phase III nitrate of potash, +1% biaxial strain in (101̄0), no Poisson relaxation
functional: r2SCAN+D3(BJ)
ΔE vs. the undeformed cell: -0.105 meV per atom
average in-plane stress (tensile positive): 0.481 GPa

beta-cristobalite-type germanium(IV) oxide in I4̄2d, +1.2% axial strain in the [001] direction
functional: DD-RSH-CAM
calculated lowest direct band-gap energy E_dir: 8.815 eV
observed: unstrained GeO2 (rutile, P42/mnm): band gap = 4.68 eV (10 K, optical absorption)

La₂PSe in P4/mmm, same cell size and shape as La₂AsSe
functional: optPBE-vdW
ρλ perpendicular to the c-axis: 21.06 10⁻¹⁶ Ω m²
product of resistivity and electron mean free path along the c direction: 21.53 10⁻¹⁶ Ω m²

AuPdSrSi₂ in I4̄m2
functional: r2SCAN meta-GGA
remark: without LO-TO splitting
top zone-centre optical mode: 340 cm^-1